InSn2Te3 [P-3m1] | r2SCAN+rVV10 | particle elongation (Gibbs–Wulff construction) 1 | equilibrium morphology flatness 1.03 | percentage of total facet area from the dominant form in the equilibrium morphology 32 % | area-weighted mean surface energy from the Wulff construction 0.38 J/m^2 | formation energy E_f of 5 nm NPs -0.215 eV atom⁻¹ | equilibrium morphology sphericity 0.95
Sc₉In₃N₂ [P3̄m1], (0001) facet | r2SCAN+rVV10 | work function 3.93 eV
Mg2HgSe3 [Cc] | a fit to the RPA's screening (on r2SCAN's bands) | inverse screening length μ 1.14 Å⁻¹
CuInSnS₄ [P4₃22] | DD-r2SCANH with spin-orbit coupling | DD-r2SCANH minimum direct gap minus fundamental gap 0.14 eV
Cu₂HgGeSeS₃ [Cm], (010) facet | the study of adsorption in HSE06 (starting from r2SCAN's structures) | HSE06 adsorption energy of CO -0.60 eV
AlN [F-43m] | QSGW | minimum vertical gap Eg,dir in qsGW 7.17 eV; vs observed: AlN (F-43m): smallest direct gap = 5.93 eV (film, spectroscopic ellipsometry)
WNi3 [I4/mmm] | DFT (r2SCAN) | incompressibility 274 GPa
Ca₃Al₂O₆ [I4/mmm] | DFT (r2SCAN) | volumetric mass density 3.56 g/cm3 | formation energy ΔEcp relative to the most competing phases 42 meV/atom | cohesive energy 6.02 eV atom⁻¹; vs observed: Ca3Al2O6 (Pa-3): density = 3.04 g/cm³ (293 K)
double perovskite Y₂NiRuO₆, (010) facet | DFT (r2SCAN) | surface energy per unit area 1.59 J/m^2
TmPtGa [Pnma], (101) facet | RPBE (remark: on (101), next to Ga and Tm) | RPBE energy barrier for dissociative chemisorption of N₂(g) 1.47 eV | RPBE energy barrier for N₂ dissociation from the molecularly adsorbed state 1.72 eV | N₂ dissociation TS energy (RPBE) 1.474 eV
Y₃Sn₆N₁₁ [P4bm] | hybrid DFT (HSE06) | theoretical lowest direct bandgap 2.06 eV | theoretical fundamental gap including spin–orbit effects 2.01 eV
AgZnGaSe₃ [Cm] | QSGW with the vertex | vertex-corrected QSGW band gap 1.57 eV | lowest direct QP bandgap (QSGW incl. vertex correction) 1.61 eV
HgCd₃Se₄ [P4̄3m] | G₀W₀@r2SCAN, before the exciton | theoretical QP gap Eg (G₀W₀, no e–h interaction) 1.14 eV
Bi₄MnFe₃O₁₂ [P1], (120) facet | HSE06, as a correction to r2SCAN+rVV10 (remark: from the mean of two unlike faces) | ionization potential from the HSE06 hybrid functional 6.28 eV | EA (HSE06) 3.67 eV
BaCu₃Se₃ [Pm3̄n] | r2SCAN+rVV10 | cell volume per atom 21.9 A^3/atom
CoGa₂Se₄ [P3̄m1] | r2SCAN+rVV10 | heat of formation -0.56 eV atom⁻¹